First-principles data

| formula | symmetry | system | method | ionization energy [eV] | experiment |
|---|---|---|---|---|---|
| orthorhombic PbCsBr3(010) surface | Pnma | 9.3 Å slab | GGA-PBE | 5.99 | PbCsBr3 (Pnma): ionisation energy 5.8 eV (film) |
| AlAs | - | (110) film, about 14 Å thick, with Sb for the outermost As | PBE+D3(BJ) | 4.73 | - |
| ordered Sn0.5Ge0.5Se0.5Te0.5(010) surface | R3m | 8.4 Å slab | PW91 | 4.75 | - |
| Al2Si2O7(001) surface | C2/c | 13.2 Å slab | optB88-vdW | 7.12 | - |